Computed values

When Sc₂S₂Se (No. 119) (under 6 GPa) is calculated with LDA, the change in volume is -6.893 %.
When NiAgCu2In2 (P-6m2) (at 1.5 GPa) is calculated with PBEsol, the density of states within about 0.2 eV of the Fermi level is 0.325 states/eV per atom.
We ran r2SCAN+D3(BJ) on Hf₃SSe₅ (No. 146) ((0001) in-plane biaxial strain of -1%) (remark: doubtful) and found that its hole mass (harmonic mean over directions) is 0.284 m_e.
When ordered InAs₀.₂₅Sb₀.₅P₀.₂₅ (No. 6) is calculated with PET-OMat-S (machine-learned potential), the volume is 32.3 Å³ per atom.
When Ag6InSn (P4/mmm) (+3% biaxial strain in the (001) plane, other dimensions held) is calculated with PBEsol (remark: doubtful), the density of states within about 0.2 eV of the Fermi level is 0.346 states/eV per atom.
We ran PBE on ordered ZrVGe₀.₅Si₀.₅ (No. 99) (remark: doubtful: it includes the strain energy of another functional's geometry) and found that its energy of formation is -0.71 eV per atom.
In the lab, Si (Fd-3m) shows a volume of 20.02 Å³/atom (diffraction). When beta-tin Si (I41/amd) is calculated with GFN1-xTB (tight binding), the volume is 16.8 Å³ per atom.
In experiments on unstrained FeSr2O3F (P4/nmm), the volume is 14.05 Å³/atom (293 K, diffraction). We ran PBE on Ruddlesden–Popper FeSr₂O₃F ((001) in-plane biaxial strain of -0.5%) and found that its volume is 14.2 Å³ per atom.
When Ni₃Pt₄Fe (No. 99) is calculated with PET-OMat-S (machine-learned potential), the volume is 13.3 Å³ per atom.
When EuGeN₂ (No. 156) is calculated with HSE06, the calculated band gap is 0.00 eV.
We ran PBEsol on TiCo₆SiGe₅ (No. 183) (-0.75% axial strain in the [0001] direction) and found that its volume is 12.3 Å³ per atom.
We ran PW91 on Mg2ZrTiO6 (Pmm2) (remark: doubtful: it includes the strain energy of another functional's geometry) and found that its energy of formation is -2.88 eV per atom.
When Cu₄OCl₂ (No. 139) (under 3 GPa) is calculated with GFN1-xTB (tight binding) (remark: doubtful: it relaxed to a cell whose proportions differ from the given one's by over 8%), the volume is 14.8 Å³ per atom.
We ran r2SCAN+rVV10 on ordered Ba₀.₅Sr₀.₅ZnOS (No. 38) ((001) in-plane biaxial strain of -1.5%) and found that its mean electron mass is 0.43 electron masses.
We ran AM05 on TlInCo₄ (No. 187) (under 2 GPa) and found that its net moment is 0.64 μB per atom.
We ran PBE on Ag6PbO5 (I4mm) and found that its density is 7.780 g/cm³, its mean distance to the nearest neighbour is 2.240 Å, its lattice constant a is 7.683 Å, its lattice constant c is 6.756 Å and its mean distance from the Ag site to its first shell of neighbours is 2.538 Å.
When CdAg₂ (No. 139) is calculated with PBE+D4, the volume is 18.0 Å³ per atom.
Experiment gives unstrained BiAuSr (P63/mmc) a = 4.792, c = 8.674 Å (295 K, X-ray diffraction). We ran PBE on BiAuSr (No. 194) ((101̄0) in-plane biaxial strain of +0.5%) and found that its lattice constant c is 8.943 Å, its density is 8.809 g/cm³, its mean distance to the nearest neighbour is 3.081 Å, its shortest distance from Bi to its first shell of neighbours is 2.827 Å, its longest distance from Bi to its first shell of neighbours is 2.831 Å and its strain normal to the (10-10) plane is -0.340 %.
When CoPt3Si8 (Pmmm) is calculated with PBEsol, the density of states within about 0.4 eV of the Fermi level is 0.186 states/eV per atom.
When TaP (tantalum phosphide) (No. 187) is calculated with optB88-vdW, the density of states within about 0.2 eV of the Fermi level is 0.154 states/eV per atom, the mean Fermi velocity is 3.991 10⁵ m/s, the shear modulus (Hill average) is 124.4 GPa, the Young's modulus (Hill average) is 308.6 GPa, the elastic constant C11 is 289.7 GPa and the elastic constant C12 is 115.9 GPa.
We ran r²SCAN on Ge5SnN8 (Pm) (+0.5% biaxial strain in the (100) plane) and found that its mean electron mass is 0.22 electron masses.
We ran GW (G₀W₀@PBE) on OsGe (No. 198) and found that its calculated smallest direct gap is 0.699 eV.
We ran PBEsol on Sc₂GeSiO₇ (No. 8) ((001) in-plane biaxial strain of -1.6%) (remark: doubtful) and found that its mean electron mass is 2.45 electron masses.
We ran AM05 on SnHfSr₂O₆ (No. 123) and found that its calculated band gap is 3.63 eV.